Simulation summary

MACE-MPA-0 (machine-learned potential) gives As₂Cd₂O₇ (space group Fd3̄m) (remark: without LO-TO splitting) a highest phonon wavenumber at q = 0 (without LO–TO splitting) of 683 cm-1.
SevenNet-l3i5 (machine-learned potential) gives O₆Pb₂SnZr (space group R3m) (remark: without LO-TO splitting) a highest phonon wavenumber at q = 0 (without LO–TO splitting) of 734 cm-1.
PET-OMAD-S (machine-learned potential) predicts that CaF2-type CoSi₂ has a G_VRH of 84.22 GPa, a Hill-averaged Young's modulus of 220.8 GPa, a single-crystal elastic constant C11 of 278.4 GPa, a single-crystal elastic constant C12 of 152.5 GPa and a single-crystal elastic constant C44 of 102.4 GPa. In experiments on it, the Young's modulus is 160 GPa, the C11 is 225 GPa (single crystal, 298 K, ultrasonic), the C12 is 138 GPa (single crystal, 298 K, ultrasonic) and the C44 is 84 GPa (single crystal, 298 K, ultrasonic).
optB88-vdW predicts that K2ClBr (space group C2/m) (+6.75% shear strain between [100] and [010]) has a computed energy band gap of 4.59 eV.
LDA gives CdO₄Sn₃ (space group P4mm) (remark: doubtful: it includes the strain energy of another functional's geometry) an E_f of -1.32 eV per atom.
r²SCAN gives N₂NbTi (space group P6̄m2) an E_f of -1.50 eV per atom.
PBE+U gives Na3Mn2VO8 (space group P-3m1) a lattice parameter a of 5.504 Å and a length of lattice vector c of 6.831 Å.
LAK predicts that BiSbTl₂ (space group P4/mmm) (using the In₂SbBi cell parameters) has a density of states N(E) averaged over approximately EF ± 0.2 eV of 0.433 states/eV per atom.
PET-OMat-S (machine-learned potential) predicts that Cr₃Pt (space group P6₃/mmc) has a V/N of 12.8 Å^3/atom. In experiments on Cr3Pt (Pm-3n), the volume is 13.03 Å³/atom (diffraction).
HSE06 gives ordered W₀.₅Mo₀.₅SeTe (space group P3m1) ((0001)-plane biaxial strain: +3%, cell clamped out of plane) a computed minimum direct band gap of 1.319 eV.
GFN1-xTB (tight binding) gives SnGe4Si (space group P3m1) (-0.75% biaxial strain in the (11-20) plane) (remark: without LO-TO splitting) a highest phonon wavenumber at q = 0 (without LO–TO splitting) of 354 cm-1.
PBE predicts that AlCuInTi (space group P4mm) (using the MnCuInAl cell parameters) has an average nearest-neighbor distance of 2.623 Å and a mean distance between the titanium site and the 13 closest atoms of 2.888 Å.